DFT results

In experiments on TiAg (P4/mmm), the volume is 17.17 Å³/atom (diffraction). TiAg in Pm-3m was studied in MACE-MPA-0 (machine-learned potential), where its mean atomic volume equals 17.8 Å3/atom. Within SevenNet-l3i5 (machine-learned potential), Al1 Cu6 Ni1 in No. 166 is found to have a mean atomic volume of 12.0 Å3/atom. BaTi3O6 in P4/mmm (at 6 GPa) was studied in PET-OMat-S (machine-learned potential), where its mean atomic volume equals 11.8 Å3/atom. Within rev-vdW-DF2, Ge2Ga2Te5 in P-3m1 is found to have a mean atomic volume of 27.2 Å3/atom. Pt4S4Se3Te in P3m1 was studied in PBE+D3(BJ), where its mean atomic volume equals 19.4 Å3/atom. Within MACE-MPA-0 (machine-learned potential), HfZrTi2O8 in C2/m is found to have a mean atomic volume of 11.8 Å3/atom. Al1 Ga1 N2 in No. 156 was studied in DFT (PBE), where its mean atomic volume equals 11.2 Å3/atom. As measured, Ge (Fd-3m) has a volume of 22.63 Å³/atom (298 K, diffraction). germanium (Ge) was studied in GFN1-xTB (tight binding), where its mean atomic volume equals 24.4 Å3/atom. Within PBE+D3(BJ), 2H-tin disulfide in No. 164 is found to have a mean atomic volume of 22.6 Å3/atom. Within DFT (PBEsol), Cd1 Se1 Te5 Zn5 in No. 156 (+2.4% biaxial strain parallel to (11-20)) is found to have a mean atomic volume of 28.8 Å3/atom. SbIn3O6 in R3 was studied in DFT (PBEsol), where its mean atomic volume equals 13.3 Å3/atom. Within MACE-MPA-0+D3(BJ) (machine-learned potential), Al1 B3 N4 in No. 44 (external pressure of 2 GPa) is found to have a mean atomic volume of 9.1 Å3/atom.